First-principles data

1. ReWS2Te2, freestanding sheet: LDA (remark: doubtful) work function φ 3.9 eV
2. D03 GaMn3, spins alternating (110) planes: MS2 mean density of states in a window of roughly ±0.4 eV centred on EF 0.751 states/eV per atom, maximum local spin moment 2.061 Bohr magnetons [experimental value: GaMn3 (I4/mmm): ordered moment 3 μB (powder, for Mn, neutron diffraction)]
3. Li2I3 (R-3c), at 8 GPa: LDA mean atomic volume 22 A^3/atom
4. In6AsSb5 (Cm, no. 8): MACE-MPA-0 (machine-learned potential) ΔHf -0.1 eV per atom